First-principles data

Cu₃AsS₄ in P4̄3m, +1% uniaxial strain along [110] by DFT (r2SCAN) (remark: without LO-TO splitting) => highest-frequency Γ mode without LO–TO splitting 324 cm-1
ZnAl₂GeN₄ in Pm, on the lattice of ZnAl2SnN4 by hybrid DFT (HSE06) (remark: without LO-TO splitting) => highest-frequency Γ mode without LO–TO splitting 770 cm-1
CsTlLi₂Sn₂S₄ in Cm by DFT (PBEsol) (remark: without LO-TO splitting) => highest-frequency Γ mode without LO–TO splitting 445 cm-1
PtTe in R3̄m, +2.4% uniaxial strain along [1-100], other dimensions held by r²SCAN+D3(BJ) (remark: without LO-TO splitting) => highest-frequency Γ mode without LO–TO splitting 175 cm-1 [lab value: PtTe (R-3m): highest zone-centre phonon = 185.1 cm⁻¹ (film, Raman)]
ordered BeZn₀.₅Cd₀.₅S₂ in Pc by HSEsol (remark: without LO-TO splitting) => highest-frequency Γ mode without LO–TO splitting 583 cm-1
ZrNiCuAl in P6̄m2 by SevenNet-l3i5 (machine-learned potential) (remark: without LO-TO splitting) => highest-frequency Γ mode without LO–TO splitting 317 cm-1
ordered MgSn₀.₅Ge₀.₅N₂ in Pmn2₁, -0.5% uniaxial strain along [100] by DFT (PBEsol) (remark: without LO-TO splitting) => highest-frequency Γ mode without LO–TO splitting 712 cm-1
zinc-blende CdSe in F4̄3m, -3% biaxial strain in the (110) plane, other dimensions held by DFT (r2SCAN) (remark: without LO-TO splitting) => highest-frequency Γ mode without LO–TO splitting 184 cm-1 [lab value: unstrained CdSe (zincblende, F-43m): zone-centre TO phonon = 169 cm⁻¹ (300 K)]
Mn₃Si in Pm3̄m by hybrid DFT (HSE06) (remark: doubtful; without LO-TO splitting) => highest-frequency Γ mode without LO–TO splitting 247 cm-1
Pb₄CdSe₂Te₃ in R3m by DFT (PBEsol) (remark: without LO-TO splitting) => highest-frequency Γ mode without LO–TO splitting 140 cm-1
KLi₂PS₄ in I4̄2m, on the lattice of KLi2AsS4 by hybrid DFT (HSE06) (remark: without LO-TO splitting) => highest-frequency Γ mode without LO–TO splitting 547 cm-1
Zr₂Zn₃Ga in Pmm2 by DFT (r2SCAN) (remark: without LO-TO splitting) => highest-frequency Γ mode without LO–TO splitting 261 cm-1
Cd6S5Se in R3m by DFT (r2SCAN) (remark: without LO-TO splitting) => highest-frequency Γ mode without LO–TO splitting 294 cm-1
KCu₂SbSe₄ in I4̄2m by HISS (remark: doubtful: it relaxed to a cell whose proportions differ from the given one's by over 8%; without LO-TO splitting) => highest-frequency Γ mode without LO–TO splitting 269 cm-1
Nb₂AuC in P6₃/mmc by PET-OMAD-S (machine-learned potential) (remark: without LO-TO splitting) => highest-frequency Γ mode without LO–TO splitting 654 cm-1
SnC2N4 in Pn-3m by hybrid DFT (HSE06) (remark: without LO-TO splitting) => highest-frequency Γ mode without LO–TO splitting 2431 cm-1